compound & space group & case & experiment & functional & remark & result \\
\hline
silver aluminum ditelluride & R-3m, no. 166 & - & - & SevenNet-l3i5 (machine-learned potential) & - & VRH shear modulus G 8.27 GPa; E_VRH 23.49 GPa; C11 79.90 GPa; C12 32.95 GPa; C13 35.91 GPa; C33 73.98 GPa \\
AgWO3 & Pm-3m, no. 221 & - & - & MACE-MPA-0 (machine-learned potential) & - & VRH shear modulus G 64.46 GPa; E_VRH 171.9 GPa; C11 285.0 GPa; C12 115.0 GPa; C44 53.50 GPa; Poisson's ratio ν_H in the Hill approximation 0.333 \\
ordered Ga0.25In0.75N & P-43m, no. 215 & - & - & PET-OMAD-S (machine-learned potential) & - & VRH shear modulus G 60.24 GPa; E_VRH 158.2 GPa; C11 188.3 GPa; C12 117.1 GPa; C44 85.72 GPa \\
In2SiO5 & Pnma, no. 62 & - & - & SevenNet-0 (machine-learned potential) & - & VRH shear modulus G 42.23 GPa; E_VRH 113.3 GPa; Poisson's ratio ν_H in the Hill approximation 0.342; polycrystalline P-wave velocity 5.908 km/s; polycrystalline transverse sound velocity 2.895 km/s; elastic-constant Debye temperature T_D 402.5 K \\
Al3P2As & Pmm2 & - & - & PET-OMat-S+D3(BJ) (machine-learned potential) & - & VRH shear modulus G 43.78 GPa; E_VRH 111.7 GPa; highest Γ-point phonon frequency of the simulation cell 458.0 cm-1; total energy with respect to the Pmn21-ordered phase 0.386 meV per atom \\
strontium titanium oxide & Pm-3m, no. 221 & constrained to the SrNbO3 lattice & unstrained SrTiO3 (Pm-3m): Young's modulus 267 GPa; unstrained SrTiO3 (cubic perovskite, Pm-3m): C11 317.6 GPa (single crystal, 295 K), C12 102 GPa (single crystal, 300 K, resonant ultrasound spectroscopy), C44 125 GPa (resonant ultrasound spectroscopy); unstrained SrTiO3 (perovskite, Pm-3m): shear modulus 116.78 GPa (298 K, Hill average of single-crystal elastic constants, ultrasonic pulse) & PBE & - & VRH shear modulus G 83.10 GPa; E_VRH 199.6 GPa; C11 202.8 GPa; C12 65.54 GPa; C44 94.42 GPa \\
AlNb3 & Fm-3m & - & - & PBEsol & - & VRH shear modulus G 7.23 GPa; E_VRH 21.40 GPa; C11 171.2 GPa; C12 170.3 GPa; C44 21.95 GPa; Poisson's ratio ν_H in the Hill approximation 0.479 \\
PdCd3 & Pm-3m, no. 221 & constrained to the ZrCd3 lattice & - & PET-MAD-S 1.6 (machine-learned potential) & - & VRH shear modulus G 11.88 GPa; E_VRH 32.95 GPa; C11 64.42 GPa; C12 40.78 GPa; C44 11.91 GPa; Poisson's ratio ν_H in the Hill approximation 0.387 \\
BeS2 & Cccm, no. 66 & - & - & PBEsol & - & VRH shear modulus G 14.83 GPa; E_VRH 39.48 GPa; Poisson's ratio ν_H in the Hill approximation 0.331; polycrystalline P-wave velocity 5.468 km/s; polycrystalline transverse sound velocity 2.749 km/s; elastic-constant Debye temperature T_D 334.7 K \\
CdZnTe2 & Pmc21 & - & - & PET-MAD-S 1.6 (machine-learned potential) & - & VRH shear modulus G 15.90 GPa; E_VRH 42.37 GPa; Poisson's ratio ν_H in the Hill approximation 0.333; polycrystalline P-wave velocity 3.344 km/s; polycrystalline transverse sound velocity 1.675 km/s; elastic-constant Debye temperature T_D 176.7 K \\
MnFe3 & Cmmm, no. 65 & - & - & SevenNet-l3i5 (machine-learned potential) & - & VRH shear modulus G 69.38 GPa; E_VRH 170.1 GPa; Poisson's ratio ν_H in the Hill approximation 0.225; polycrystalline P-wave velocity 4.775 km/s; polycrystalline transverse sound velocity 2.843 km/s; elastic-constant Debye temperature T_D 424.4 K \\
ordered Ga0.5Al0.5As & Pmn21, no. 31 & - & - & MACE-MPA-0+D3(BJ) (machine-learned potential) & - & VRH shear modulus G 36.08 GPa; E_VRH 94.37 GPa; Poisson's ratio ν_H in the Hill approximation 0.308; estimated Vickers hardness (empirical correlation) 5.448 GPa; polycrystalline P-wave velocity 5.382 km/s; polycrystalline transverse sound velocity 2.836 km/s \\
B3Al2Sb5 & Imm2, no. 44 & - & - & SevenNet-0 (machine-learned potential) & - & VRH shear modulus G 27.75 GPa; E_VRH 74.42 GPa; Poisson's ratio ν_H in the Hill approximation 0.341; estimated Vickers hardness (empirical correlation) 4.190 GPa; polycrystalline P-wave velocity 4.697 km/s; polycrystalline transverse sound velocity 2.307 km/s \\
Be2ZnCd3Se6 & P1 & - & - & SevenNet-0+D3(BJ) (machine-learned potential) & - & VRH shear modulus G 19.62 GPa; E_VRH 53.01 GPa; Poisson's ratio ν_H in the Hill approximation 0.351; polycrystalline P-wave velocity 3.997 km/s; polycrystalline transverse sound velocity 1.917 km/s; elastic-constant Debye temperature T_D 225.1 K \\
MoCo2Al & P4/mmm, no. 123 & - & - & EAM (force field) & doubtful: it relaxed to a cell whose proportions differ from the given one's by over 8% & VRH shear modulus G 37.34 GPa; E_VRH 100.5 GPa; C11 148.1 GPa; C12 93.32 GPa; C13 101.2 GPa; C33 107.7 GPa \\
ordered W0.5Mo0.5Te2 & Pmmn, no. 59 & - & - & rVV10 & - & VRH shear modulus G 27.66 GPa; E_VRH 67.55 GPa; Poisson's ratio ν_H in the Hill approximation 0.221 \\